First-principles data

| crystal | symmetry | experiment | theory | V/N [A^3/atom] |
|---|---|---|---|---|
| Li2CdGeO4 | Pmn21 | volume 11.65 Å³/atom (diffraction) | MACE-MPA-0 (machine-learned potential) | 12 |
| PdGa2Al2Ge | R3m | - | PET-OMat-S (machine-learned potential) | 19 |
| TiTaCo2Si2 | Pmn21 | - | DFT (PBEsol) | 13 |
| ordered Ga0.5Al0.5Sb | P3m1 | - | BLYP+D3 | 31 |
| rock-salt NbC | - | volume 11.16 Å³/atom (diffraction) | MEAM (force field) | 12 |
| ordered Sc0.5In0.5N | Pmmn | - | DFT-LDA | 12 |
| rock-salt BaSe | Fm-3m | volume 35.94 Å³/atom (diffraction) | DFT (PBEsol) | 35 |
| MgVPO6 | Cm | - | BLYP+U | 13 |
| SrRuO3 | I4/mcm | SrRuO3 (Pnma): volume 12.08 Å³/atom (diffraction) | MACE-MPA-0 (machine-learned potential) | 13 |
| matlockite-type BaFCl | P4/nmm | volume 23.25 Å³/atom (diffraction) | PET-OMAD-S (machine-learned potential) | 23 |
| chalcopyrite AgInS2 | - | volume 24.16 Å³/atom (diffraction) | r2SCAN meta-GGA | 25 |
| NiCu2Al4 | R3m | - | EAM (force field) | 15 |
| WTi3Se5Te2S | P3m1 | - | rVV10 | 23 |
| Sn2Si6Ge3C5 | Imm2 | - | DFT (PBE) | 16 |
| CuGaS2 | P3m1 | CuGaS2 (I-42d): volume 18.75 Å³/atom (diffraction) | MACE-MPA-0 (machine-learned potential) | 19 |
| LaIn3 | Pm-3m | - | PET-OMAD-S (machine-learned potential) | 26 |
| Ga2AsSb | P3m1 | - | DFT (PBE) | 27 |
| L12 Fe3Pd | - | volume 13.91 Å³/atom (diffraction) | MEAM (force field) | 13 |
| half-Heusler LiZnAs | - | - | DFT (PBEsol) | 17 |
| Zr5Te4 | I4/m | volume 24.74 Å³/atom (293 K, diffraction) | DFT (PBEsol) | 24 |
| Si2As2O | Cmc21 | - | MACE-MPA-0 (machine-learned potential) | 21 |
| SiC | P-6m2 | SiC (R3m): volume 10.35 Å³/atom (diffraction) | PET-OMat-S (machine-learned potential) | 11 |
| Hf4C2N | F222 | - | PET-OMat-S (machine-learned potential) | 14 |
| TiTaAl4 | Amm2 | - | MACE-MPA-0 (machine-learned potential) | 16 |
| GaAl4As5 | Cm | - | r2SCAN meta-GGA | 23 |
| Na2SeO3 | P321 | Na2SeO3 (P21/c): volume 14.03 Å³/atom (293 K, diffraction) | MACE-MPA-0+D3(BJ) (machine-learned potential) | 14 |
| ordered Ba0.5Sr0.5TiO3 | P4/mmm | - | r2SCAN meta-GGA | 12 |
| Zn3CdTeSe3 | R3m | - | DFT (PBEsol) | 25 |
| 3R-MoSSe | R3m | - | PET-MAD-S 1.6+D3(BJ) (machine-learned potential) | 19 |
| Ta2Nb2BC | P-3m1 | - | DFT-LDA | 14 |
| YLuO3 | R3c | - | MACE-MPA-0+D3(BJ) (machine-learned potential) | 14 |
| ordered ZnIn0.5Al1.5O4 | Cm | - | DFT (PBE) | 11 |